ZrRuCu2 (P4/mmm) by r2SCAN+SOC => volume 14 Å³ per atom
orthorhombic In₂Al₂N₃As (Cmm2, #35), at 3 gigapascals by HSE12 => volume 15 Å³ per atom
tetragonal MgCuN (P4₂/mmc, #131) by PBEsol => volume 12 Å³ per atom
hexagonal NiCo₂SiGe (P6̄m2, #187) by LDA => volume 12 Å³ per atom
ScAuAg (P4/mmm) by optB86b-vdW => volume 18 Å³ per atom
orthorhombic BeHgCdSe₃ (Imm2, #44) by SevenNet-0 (machine-learned potential) => volume 25 Å³ per atom
InBi (P4/nmm) by r2SCAN (remark: doubtful: it relaxed to a cell whose proportions differ from the given one's by over 8%) => volume 32 Å³ per atom; vs measured: volume = 29.88 Å³/atom (diffraction)
orthorhombic NbGe₂ (Fddd, #70) by PBEsol => volume 16 Å³ per atom
rhombohedral Zr₂AlN (R3m, #160) by PBEsol => volume 16 Å³ per atom
LiCaP (P63/mmc) by MACE-MPA-0 (machine-learned potential) => volume 19 Å³ per atom
delafossite CuAlO₂ (R3̄m, #166), biaxial ε∥ = +0.5%, (101̄0) plane by r2SCAN => volume 10 Å³ per atom; vs measured: unstrained CuAlO2 (R-3m): volume = 10.04 Å³/atom (diffraction)
Nb2CuCS2 (P3m1), at 5 GPa by r2SCAN => volume 14 Å³ per atom